DFT results

[rigid-ion Morse (force field)] ordered Sn₀.₅Si₀.₅O₂ (Cmmm, #65): volume = 10 Å³ per atom
[Stillinger-Weber (force field)] CdHgZnSe3 (Imm2), -0.75% uniaxial strain along [100]: volume = 26 Å³ per atom
[PBE+D3(BJ)] Se (P3121), +1.5% biaxial strain in the (0001) plane: volume = 25 Å³ per atom [experiment: unstrained Se (P3221): volume = 27.10 Å³/atom (diffraction)]
[MACE-MPA-0 (machine-learned potential)] Pb₂HfNbO₆ (P4mm, #99): volume = 15 Å³ per atom
[DFT (PBEsol)] TiW₄ (R3̄m, #166): volume = 15 Å³ per atom
[PET-MAD-S 1.6+D3(BJ) (machine-learned potential)] Al₃V₃N₈ (R3̄m, #166): volume = 10 Å³ per atom
[PET-OMat-S (machine-learned potential)] ordered Fe₃Ge₀.₅Si₀.₅ (P4/mmm, #123): volume = 12 Å³ per atom
[PET-MAD-S 1.6 (machine-learned potential)] MgCu2Se2 (P-4m2): volume = 20 Å³ per atom
[Tersoff (force field)] R8 Ge (R-3): volume = 21 Å³ per atom [experiment: Ge (Fd-3m): volume = 22.63 Å³/atom (diffraction)]
[EAM (force field)] ordered W₀.₄Mo₀.₆ (C2/m, #12), [001] axis strained uniaxially by +1%: volume = 16 Å³ per atom
[LAK] BaPt5 (P6/mmm), -1% biaxial strain in the (0001) plane: volume = 20 Å³ per atom
[PET-OMat-S (machine-learned potential)] CsCl-type RuSi (Pm3̄m, #221): volume = 13 Å³ per atom
[DFT-LDA] Cs2CdS2O6 (R-3m): volume = 16 Å³ per atom
[DFT (PBEsol)] Na₂LiS₃ (Amm2, #38): volume = 20 Å³ per atom
[DFT (PBEsol)] scrutinyite-type SnO₂: volume = 12 Å³ per atom [experiment: SnO2 (P42/mnm): volume = 11.92 Å³/atom (diffraction)]
[EAM (force field)] ZrTa (P3̄m1, #164) (remark: doubtful: it relaxed to a cell whose proportions differ from the given one's by over 8%): volume = 21 Å³ per atom
[PET-OMat-S (machine-learned potential)] SnSi₁₁ (C2, #5): volume = 21 Å³ per atom
[DFT (PBE)] cubic BaZrO3 (Pm-3m), at 9 GPa: volume = 14 Å³ per atom [experiment: BaZrO3 (Pm-3m) at ambient pressure: volume = 14.73 Å³/atom (diffraction)]
[r2SCAN meta-GGA] orthorhombic GeS, pressurized to 2 GPa: volume = 21 Å³ per atom [experiment: GeS (Pnma) at ambient pressure: volume = 20.48 Å³/atom (diffraction)]
[PET-OMAD-S (machine-learned potential)] tetragonal WO₃ (P4/ncc, #130), +1.5% (100) biaxial strain: volume = 14 Å³ per atom [experiment: unstrained WO3 (P4/ncc): volume = 13.74 Å³/atom (diffraction)]
[r2SCAN meta-GGA] ZrOs2 (P63/mmc): volume = 17 Å³ per atom [experiment: volume = 16.57 Å³/atom (diffraction)]
[LDA+U] WCrO₆ (Pm, #6): volume = 14 Å³ per atom
[SevenNet-l3i5 (machine-learned potential)] PtPd₂NiSi₄ (Pm, #6), +0.75% (001) biaxial strain: volume = 15 Å³ per atom
[MACE-MPA-0 (machine-learned potential)] LaNbC₂ (P4/mmm, #123): volume = 15 Å³ per atom